DFT results

crystal, symmetry, experimental value, theory, remark, result
Na6PdI8, I4/mmm, -, "PBEsol+DMFT at 600 K, paramagnetic", -, "largest instantaneous local magnetic moment along one axis from DMFT 0.74 μ_B; largest PM-state long-lived site magnetic moment along one axis calculated with DMFT 0.0 μ_B; Eg (DMFT, paramagnetic) 1.2 eV"
tetragonal Ca3Mn2O7, -, "Ca3Mn2O7 (Cmc21): band gap = 1.29 eV (polycrystal, 295 K, diffuse reflectance)", "PBEsol+DMFT at 600 K, paramagnetic", -, "largest instantaneous local magnetic moment along one axis from DMFT 3.09 μ_B; largest PM-state long-lived site magnetic moment along one axis calculated with DMFT 2.9 μ_B; Eg (DMFT, paramagnetic) 1.8 eV"
Na3Ni2AlO6, C2, -, "PBEsol+DMFT at 600 K, paramagnetic", -, "largest instantaneous local magnetic moment along one axis from DMFT 1.88 μ_B; largest PM-state long-lived site magnetic moment along one axis calculated with DMFT 1.8 μ_B; Eg (DMFT, paramagnetic) 1.3 eV"
TmCrTeO6, P-31c, -, "PBEsol+DMFT at 600 K, paramagnetic", 4f moments left out; 4f levels left out, "largest instantaneous local magnetic moment along one axis from DMFT 3.07 μ_B; largest PM-state long-lived site magnetic moment along one axis calculated with DMFT 2.9 μ_B; Eg (DMFT, paramagnetic) 3.1 eV"
Ca2FeO3Cl, P4/nmm, "optical gap = 2.19 eV (from a direct-gap Tauc fit, at an unstated temperature, by optical absorption)", "PBEsol+DMFT at 600 K, paramagnetic", -, "largest instantaneous local magnetic moment along one axis from DMFT 4.66 μ_B; largest PM-state long-lived site magnetic moment along one axis calculated with DMFT 4.6 μ_B; Eg (DMFT, paramagnetic) 2.4 eV"
LiCrTiO4, Imma, -, "PBEsol+DMFT at 600 K, paramagnetic", -, "largest instantaneous local magnetic moment along one axis from DMFT 3.06 μ_B; largest PM-state long-lived site magnetic moment along one axis calculated with DMFT 2.9 μ_B; Eg (DMFT, paramagnetic) 2.4 eV"
MgCrP2O7, C2, -, "PBEsol+DMFT at 600 K, paramagnetic", -, "largest instantaneous local magnetic moment along one axis from DMFT 3.97 μ_B; largest PM-state long-lived site magnetic moment along one axis calculated with DMFT 3.9 μ_B; Eg (DMFT, paramagnetic) 2.8 eV"
Na5CrCl8, Cmmm, -, "PBEsol+DMFT at 600 K, paramagnetic", -, largest instantaneous local magnetic moment along one axis from DMFT 3.22 μ_B; largest PM-state long-lived site magnetic moment along one axis calculated with DMFT 3.1 μ_B
La2Mn2O3Se2, I4/mmm, "optical gap = 1.56 eV (single crystal, dark exciton)", "PBEsol+DMFT at 600 K, paramagnetic", -, "largest instantaneous local magnetic moment along one axis from DMFT 4.79 μ_B; largest PM-state long-lived site magnetic moment along one axis calculated with DMFT 4.8 μ_B; Eg (DMFT, paramagnetic) 3.1 eV"
ErCrTeO6, P-31c, -, "PBEsol+DMFT at 600 K, paramagnetic", 4f moments left out; 4f levels left out, "largest instantaneous local magnetic moment along one axis from DMFT 3.07 μ_B; largest PM-state long-lived site magnetic moment along one axis calculated with DMFT 2.9 μ_B; Eg (DMFT, paramagnetic) 3.1 eV"
MnP2O7, P63/m, -, "PBEsol+DMFT at 600 K, paramagnetic", -, "largest instantaneous local magnetic moment along one axis from DMFT 3.15 μ_B; largest PM-state long-lived site magnetic moment along one axis calculated with DMFT 3.0 μ_B; Eg (DMFT, paramagnetic) 2.5 eV"
PdAs2O6, P-31m, -, "PBEsol+DMFT at 600 K, paramagnetic", -, "largest instantaneous local magnetic moment along one axis from DMFT 1.80 μ_B; largest PM-state long-lived site magnetic moment along one axis calculated with DMFT 1.7 μ_B; Eg (DMFT, paramagnetic) 2.6 eV"
Rb2Mn3O4, C2/c, -, "PBEsol+DMFT at 600 K, paramagnetic", -, "largest instantaneous local magnetic moment along one axis from DMFT 4.80 μ_B; largest PM-state long-lived site magnetic moment along one axis calculated with DMFT 4.8 μ_B; Eg (DMFT, paramagnetic) 2.5 eV"
LiLa4NiO8, Cmmm, -, "PBEsol+DMFT at 600 K, paramagnetic", -, "largest instantaneous local magnetic moment along one axis from DMFT 1.32 μ_B; largest PM-state long-lived site magnetic moment along one axis calculated with DMFT 1.0 μ_B; Eg (DMFT, paramagnetic) 1.4 eV"
K2Mn3Br8, R-3m, -, "PBEsol+DMFT at 600 K, paramagnetic", -, "largest instantaneous local magnetic moment along one axis from DMFT 4.88 μ_B; largest PM-state long-lived site magnetic moment along one axis calculated with DMFT 4.9 μ_B; Eg (DMFT, paramagnetic) 4.0 eV"
Mn5CrO8, C2/m, -, "PBEsol+DMFT at 600 K, paramagnetic", -, "largest instantaneous local magnetic moment along one axis from DMFT 4.83 μ_B; largest PM-state long-lived site magnetic moment along one axis calculated with DMFT 4.8 μ_B; Eg (DMFT, paramagnetic) 2.2 eV"